DFT results

When Tl3VS4 in I-43m is calculated with PBE0, the formation energy is -0.69 eV per atom. We ran HSE06 on half-Heusler NiTiSb and found that its formation energy is -0.61 eV per atom. We ran B3LYP on B33 PtHf in Cmcm, orthorhombic and found that its formation energy is -1.33 eV per atom. As measured, it has a formation enthalpy of -226 kJ/mol (experimental value quoted from Gachon et al.). We ran vdW-DF3-opt2 on strontium nitrate in Pa-3, cubic and found that its formation energy is -1.26 eV per atom. Experimentally, it has a formation enthalpy of -975.9 kJ/mol, or -1.124 eV/atom (298 K). We ran r2SCANh on FeBiBa2S5 in Pnma, orthorhombic and found that its formation energy is -1.48 eV per atom. We ran revPBE+D3 on ZnMn2As2 in P-3m1, trigonal (remark: D3 may have made this false) and found that its formation energy is -0.15 eV per atom. When hexagonal copper(II) selenide is calculated with rVV10, the formation energy is -0.10 eV per atom. Measurements on it find a formation enthalpy of -39.5 kJ/mol (298 K). When Cu4O3 in I41/amd, tetragonal is calculated with r2SCAN+rVV10, the formation energy is -0.66 eV per atom. When hexagonal lanthanum bromide is calculated with rVV10, the formation energy is -2.04 eV per atom. Measurements on it find a formation enthalpy of -907.2 kJ/mol. When Fe2SiO4 in Pnma is calculated with PBE+U, the formation energy is -2.23 eV per atom. Experimentally, Fe2SiO4 (Pnma) has a formation enthalpy of -1479.3 kJ/mol (fayalite, 298 K). When AuSc in Pm-3m, cubic is calculated with revPBE, the formation energy is -0.80 eV per atom. As measured, it has a formation enthalpy of -152 kJ/mol. We ran HSE06 on zirconium tetrachloride in P2/c, monoclinic and found that its formation energy is -1.97 eV per atom. Measurements on it find a formation enthalpy of -980.5 kJ/mol (single crystal, 298 K). When MnP-type NiSi in Pnma is calculated with PBE0, the formation energy is -0.52 eV per atom. Experiment gives it a formation enthalpy of -86.3 kJ/mol. We ran vdW-DF3-opt2 on Tb2Ba3P4S16 in Pbcn, orthorhombic and found that its formation energy is -1.26 eV per atom. We ran HSE06 on hematite (iron(III) oxide) and found that its formation energy is -1.76 eV per atom. In the lab, it shows a formation enthalpy of -825.5 kJ/mol (298 K). When barium nickel fluoride in Cmc21, orthorhombic is calculated with r2SCAN+D4, the formation energy is -3.26 eV per atom.